DFT results

| Crystal | Space group | Case | measured | Functional | Remark | Magnetic moment [μB per atom] |
|---|---|---|---|---|---|---|
| rhombohedral Li4Co3Si | R32 | - | - | GGA-PBE | - | 0.35 |
| antiperovskite Co3SnC | Pm-3m | under biaxial strain of -2.4% in the (001) plane | - | DFT-LDA | - | 0.13 |
| GdYN2 | P-6m2 | at 15 GPa | - | GGA-PBEsol | - | 1.75 |
| orthorhombic CoFe2Ni | Pmm2 | - | - | r²SCAN | - | 2.02 |
| orthorhombic WMn | Cmmm | shear strain of +2.25% between the [100] and [001] directions | - | vdW-DF-cx | - | 0.62 |
| orthorhombic Cu2CoSnS4 (copper cobalt tin sulphide) | Fmm2 | - | - | DFT-LDA | - | 0.00 |
| monoclinic CaV4O7 | C2/c | - | - | PBE+U | - | 0.67 |
| cubic WCoNi2 | F-43m | same cell size and shape as FeCoNi2 | - | GGA-PBEsol | - | 0.00 |
| tetragonal FeCoPdNi | P4mm | - | Fe0.25Co0.25Ni0.25Pd0.25 (alloy, Fm-3m): saturation moment per atom 1.478 μB (magnetization isotherm at 50 K) | DFT-LDA | - | 1.34 |
| CoFe | R-3m | +0.75% uniaxial strain along [0001] | unstrained CoFe (CsCl type (B2), Pm-3m): saturation moment per atom 2.35 μB (atomically ordered) | GGA-PBEsol | - | 2.00 |
| tetragonal Mn2Fe2PtNi5 | P4mm | under uniaxial strain of +0.5% in the [001] direction | - | GGA-PBE | - | 1.59 |
| tetragonal Ni12CdAl3 | P4/mmm | - | - | GGA-PBEsol | - | 0.21 |
| tetragonal SrVSb2 | I4/mmm | under biaxial strain of +0.5% in the (110) plane | - | GGA-PBEsol | - | 0.00 |
| tetragonal MnZnZrO4 | P4322 | - | - | r²SCAN | - | 0.00 |
| tetragonal VNbO4 | I-4m2 | - | - | GGA-PBEsol | - | 0.31 |
| cubic MnPtAgPb | F-43m | - | - | SCAN | - | 1.09 |
| hexagonal LuCo3B2 | P6/mmm | same cell size and shape as LuOs3B2 | - | r²SCAN | - | 0.46 |
| trigonal Rh4CoAl3 | P3m1 | - | - | GGA-PBE | - | 0.13 |
| cubic InMnF4 | P-43m | - | - | GGA-PBEsol | not the ground state | 0.71 |
| monoclinic SrCo4O7 | C2/c | - | - | r²SCAN | - | 0.00 |
| hexagonal NiAuIn | P63/mmc | same cell size and shape as NiCoIn | - | GGA-PBE | - | 0.00 |
| orthorhombic Gd3CeO4 | Amm2 | under 15 GPa | - | r²SCAN | - | 3.17 |
| trigonal Rb2V4O7 | P-31m | - | - | r²SCAN | - | 0.62 |
| trigonal ordered MnTe0.5Se0.5 | P3m1 | - | - | GGA-PBEsol | - | 2.45 |